Calculated properties

1. MnAs₄O₇ [#1], neutral vacant O site (Va_{O}): r2SCAN+U change of the net moment by a vacancy 0.00 μB
2. Pt₃In [#139], nonmagnetic calculation: r²SCAN volume 16.3 Å³/atom; vs lab value: Pt3In (Pm-3m): volume 15.86 Å³/atom (diffraction)
3. CaSnTe₂ [#166]: r2SCAN+rVV10 density 5.35 g/cm³, cohesive energy 3.75 eV/atom
4. CaY₃ZnInSe₈ [#31], (120) facet: r2SCAN+rVV10 surface energy 0.68 J/m2
5. In [Cmcm]: r2SCAN+rVV10 formation energy 0.01 eV/atom
6. Cd₄MnTeSe₄ [#82]: r2SCAN+rVV10 electrons' distance to the next band at their edge 3.47 eV, holes' least distance to the next band, among the states near their edge 0.00 eV, hole mass in the lightest direction 0.73 mₑ, hole mass in the heaviest direction 0.73 mₑ, distance from the holes' edge to the other spin's 0.67 eV, holes' distance to the next band at their edge 0.00 eV
7. Zn2TeS [Cm]: r²SCAN energy of the cheapest swap of two unlike atoms 4.51 eV
8. Rh3Zn4 [R-3], (10-10) surface: r²SCAN surface energy 1.84 J/m2
9. YZr₅GeN₂Te [#59]: r²SCAN net magnetic moment 0.00 μB/atom
10. GdCuHg7Zn7Se8S8 [Cm]: r2SCAN+rVV10 (remark: the magnetic order is undecided) net magnetic moment 0.22 μB/atom
11. RbSr₂NCl₂ [#164]: r2SCAN+rVV10 formation energy -1.88 eV/atom
12. elpasolite Cs2NaScBr6 [Fm-3m]: HSE calculated least direct gap 4.54 eV, calculated band gap with spin-orbit coupling 4.43 eV
13. Li₂ZnGaAlS₅ [#5], P on the S site (P_{S}): the study of a defect (r2SCAN+rVV10, along one configuration coordinate) room-temperature width of the acceptor's emission band 0.40 eV, defect's Huang-Rhys factor 12.3
14. B₃Se₂S [#12]: the study of doping limits (r2SCAN+rVV10, against HSE06's band edges) p-type doping limit above the valence-band top -1.61 eV, n-type doping limit below the conduction-band bottom 0.26 eV
15. ScNiAs [#216]: HSE calculated least direct gap 1.63 eV, calculated band gap with spin-orbit coupling 0.68 eV
16. β-niobium hemicarbide [#162], Cu in dilute solid solution: r²SCAN heat of solution of Cu 2.68 eV, heat of solution of Cu at saturation 2.68 eV, change of volume by one atom of Cu -3.7 Å³, excess of the heat at saturation over that from the element 0.00 eV
17. Mg₅Cd₃Hf₃SnO₁₆ [#1]: r2SCAN+rVV10 formation energy -2.77 eV/atom
18. Ba₄ZrO₆ [#167]: r2SCAN0 net magnetic moment 0.00 μB/atom
19. tungsten(IV) sulfide [#190]: HSE06+D3 (remark: with a line 82% as strong at 375 cm⁻¹) strongest Raman line above 50 cm⁻¹ in HSE06 452 cm⁻¹
20. ZnIn₂SiP₄ [#82]: r2SCAN+rVV10 net magnetic moment 0.00 μB/atom
21. Li₃CdAsSe [#166]: r2SCAN+rVV10 volume 19.2 Å³/atom
22. LiCu₂Se₂ [#113], (001) facet, sites: 1: RPA, on RPBE's structures adsorption energy of H in the RPA -0.03 eV, adsorption energy of CO in the RPA -0.50 eV, adsorption energy of H less that of CO in the RPA 0.47 eV
23. PrPt₃ [#221]: r²SCAN density 16.30 g/cm³, states at Fermi level 0.649 per eV per atom
24. CsBa₂PCl₂ [#194]: r2SCAN+rVV10 net magnetic moment 0.00 μB/atom